crystal & space group & system & measured & functional & remark & volume [Å3/atom] \\
\hline
Pd$_{2}$Ni$_{7}$ & P$\bar{6}$2m, No. 189 & - & - & hybrid DFT (HSE06) & doubtful: the cell isn't fully relaxed & 12.8 \\
In$_{6}$Co & P4/mmm, No. 123 & +2% uniaxial strain along [100] & - & HISS & - & 22.8 \\
IrPb2 & C2/m & - & - & DFT (PBEsol) & - & 22.8 \\
TaBiO$_{4}$ & I4$_{1}$/amd, No. 141 & - & TaBiO4 (Pnna): volume = 13.72 Å³/atom (diffraction) & LAK & - & 16.1 \\